{"formula": "CuTe₂Cl", "sg": "#14", "xc": "r²SCAN+rVV10", "average volume per atom [A^3/atom]": 27.2, "measured": "volume = 27.39 Å³/atom (diffraction)"}
{"formula": "ruthenarsenite (RuAs)", "xc": "DFT (r2SCAN)", "average volume per atom [A^3/atom]": 15.2}
{"formula": "NbSiSb", "sg": "#129", "xc": "DFT (r2SCAN)", "average volume per atom [A^3/atom]": 18.3}
{"formula": "TaO₂I", "sg": "#63", "xc": "r²SCAN+rVV10", "average volume per atom [A^3/atom]": 19.0}
{"formula": "Ta2Co2Si", "sg": "Immm", "xc": "DFT (PBE)", "average volume per atom [A^3/atom]": 13.9}
{"formula": "TlLiGe", "sg": "#216", "xc": "DFT (r2SCAN)", "average volume per atom [A^3/atom]": 22.4}
{"formula": "AlInO₂", "sg": "#198", "xc": "hybrid DFT (HSE06)", "average volume per atom [A^3/atom]": 16.2}
{"formula": "ZnCuHfSc", "sg": "#216", "xc": "DFT (PBEsol)", "average volume per atom [A^3/atom]": 17.1}
{"formula": "CdMgS₂", "sg": "#166", "xc": "hybrid DFT (HSE06)", "average volume per atom [A^3/atom]": 18.9}
{"formula": "elpasolite BiNaCs₂F₆", "sg": "#225", "xc": "hybrid DFT (HSE06)", "average volume per atom [A^3/atom]": 19.8, "measured": "volume = 19.40 Å³/atom (diffraction)"}
{"formula": "GaZnPt", "sg": "#216", "xc": "DFT (r2SCAN)", "average volume per atom [A^3/atom]": 17.2}
{"formula": "Nb₂ZrO₆F₂", "sg": "#8", "xc": "r²SCAN+rVV10", "average volume per atom [A^3/atom]": 12.9}
{"formula": "Ag2PbBr4", "sg": "I4/mmm", "xc": "DFT (r2SCAN)", "average volume per atom [A^3/atom]": 29.1}
{"formula": "CdAg₃Ba₂", "sg": "#44", "xc": "DFT (r2SCAN)", "average volume per atom [A^3/atom]": 30.9}
{"formula": "TaO₂", "sg": "#14", "xc": "DFT (r2SCAN)", "average volume per atom [A^3/atom]": 11.7, "measured": "TaO2 (I41/a): volume = 11.31 Å³/atom (diffraction)"}
{"formula": "ZrRb₂Br₂Cl₄", "sg": "#87", "xc": "r²SCAN+rVV10", "average volume per atom [A^3/atom]": 30.1}
{"formula": "AlRbSi₂O₆", "sg": "#9", "xc": "DFT (r2SCAN)", "average volume per atom [A^3/atom]": 14.6}
{"formula": "Ir₅Tm₂B₄", "sg": "#69", "xc": "DFT (r2SCAN)", "average volume per atom [A^3/atom]": 13.5}
{"formula": "Ni3SnN", "sg": "Pm-3m", "xc": "DFT (r2SCAN)", "average volume per atom [A^3/atom]": 11.6}
{"formula": "RhAsO", "sg": "#198", "xc": "r²SCAN+rVV10", "average volume per atom [A^3/atom]": 13.2}
{"formula": "Ba₅O₆", "sg": "#107", "xc": "DFT (r2SCAN)", "average volume per atom [A^3/atom]": 20.5}
{"formula": "BaNaAs", "sg": "#216", "xc": "r²SCAN+rVV10", "average volume per atom [A^3/atom]": 34.5}
{"formula": "Ni₂SrB₂C", "sg": "#139", "xc": "DFT (r2SCAN)", "average volume per atom [A^3/atom]": 11.6}
{"formula": "SnInAg", "sg": "#69", "xc": "DFT (r2SCAN)", "average volume per atom [A^3/atom]": 23.1}